Simulation summary

## ScCu2PS2 [I4/mmm, no. 139]
PBE results
remark: without LO-TO splitting
highest-frequency Γ mode without LO–TO splitting: 326 cm^-1

## Ta3NbC4 [P-6m2, no. 187]
MACE-MPA-0 (machine-learned potential) results
remark: without LO-TO splitting
highest-frequency Γ mode without LO–TO splitting: 541 cm^-1

## K2Na3I5 [I4/mmm]
PET-MAD-S 1.6 (machine-learned potential) results
remark: without LO-TO splitting
highest-frequency Γ mode without LO–TO splitting: 165 cm^-1

## LiHgC12 [P6/mmm]
PBEsol results
remark: without LO-TO splitting
highest-frequency Γ mode without LO–TO splitting: 1411 cm^-1

## Ag5CuSn2 [Pmm2, no. 25]
PET-OMat-S (machine-learned potential) results
remark: without LO-TO splitting
highest-frequency Γ mode without LO–TO splitting: 147 cm^-1

## InBP2 [P-4m2, no. 115]
PET-MAD-S 1.6 (machine-learned potential) results
remark: without LO-TO splitting
highest-frequency Γ mode without LO–TO splitting: 660 cm^-1

## rocksalt AlAs [Fm-3m, no. 225]
PBEsol+D3 results
remark: without LO-TO splitting
highest-frequency Γ mode without LO–TO splitting: 206 cm^-1
experimental value: AlAs (zinc blende, F-43m): highest zone-centre phonon 363 cm⁻¹ (Raman)

## NbRu2Al [P4/mmm, no. 123]
SevenNet-l3i5 (machine-learned potential) results
remark: without LO-TO splitting
highest-frequency Γ mode without LO–TO splitting: 344 cm^-1

## BN [Fmm2, no. 42]
optB88-vdW results
remark: without LO-TO splitting
highest-frequency Γ mode without LO–TO splitting: 1367 cm^-1
experimental value: BN (hexagonal, AA' stacking, P63/mmc): highest zone-centre phonon 1367 cm⁻¹ (infrared spectroscopy)

## Mg2AgLi [Fm-3m], at 8 GPa
PET-OMAD-S (machine-learned potential) results
remark: without LO-TO splitting
highest-frequency Γ mode without LO–TO splitting: 390 cm^-1

## wurtzite CdS [P63mc, no. 186]
CHGNet 0.3.0 (machine-learned potential) results
remark: without LO-TO splitting
highest-frequency Γ mode without LO–TO splitting: 240 cm^-1
experimental value: CdS (F-43m): highest zone-centre phonon 246 cm⁻¹ (film, 4.1 nm, 100 K, in situ resonant Raman)

## Zn2NBr, ultrathin sheet, in-plane εxx = εyy = -1%
PET-OMat-S (machine-learned potential) results
remark: without LO-TO splitting
highest-frequency Γ mode without LO–TO splitting: 580 cm^-1

## Fe2PdNi [P4/mmm, no. 123]
EAM (force field) results
remark: doubtful: it relaxed to a cell whose proportions differ from the given one's by over 8%; without LO-TO splitting
highest-frequency Γ mode without LO–TO splitting: 268 cm^-1

## sinoite (Si2N2O), at 8 gigapascals
LDA results
remark: without LO-TO splitting
highest-frequency Γ mode without LO–TO splitting: 1053 cm^-1

## Al3InP4 [P-43m, no. 215]
GFN1-xTB (tight binding) results
remark: without LO-TO splitting
highest-frequency Γ mode without LO–TO splitting: 360 cm^-1

## HfSSe [P3m1, no. 156], [1-100]–[11-20] shear strain: +3%
PET-MAD-S 1.6+D3(BJ) (machine-learned potential) results
remark: without LO-TO splitting
highest-frequency Γ mode without LO–TO splitting: 303 cm^-1